Q: What does MS2 give for NaCl-type zinc monosulfide?
A: The volume per atom is 16 Å³/atom.
In experiments on ZnS (4-layer polytype, P63mc), the volume is 19.81 Å³/atom (diffraction).

Q: What does DFT (PBEsol) give for CuPt-ordered In$_{0.5}$Al$_{0.5}$P in No. 160?
A: The elastic tensor component C$_{33}$ is 144.3 GPa, the elastic tensor component C$_{44}$ is 33.36 GPa, the Poisson's ratio (Voigt–Reuss–Hill average) is 0.285, the Vickers hardness (empirical model) is 5.738 GPa, the longitudinal wave velocity of the polycrystalline aggregate is 5.840 km s⁻¹ and the transverse elastic wave velocity in the polycrystal is 3.201 km s⁻¹.

Task: estimate the DFT (PBEsol) result for magnesium metagermanate ilmenite.
Answer: bulk modulus 178 GPa
Experimentally, it has a bulk modulus of 180 GPa (single crystal, high-pressure single-crystal X-ray diffraction).

Task: estimate the DFT-LDA result for rock-salt cadmium monoxide.
Answer: Poisson's ratio (Voigt–Reuss–Hill average) 0.358, longitudinal wave velocity of the polycrystalline aggregate 5.219 km s⁻¹, transverse elastic wave velocity in the polycrystal 2.455 km s⁻¹ and Debye characteristic temperature from elastic data 354.0 K
As measured, it has a Debye temperature of 255 K (NaCl structure, diffraction, neutral-atom scattering factors, X-ray Debye-Waller factors).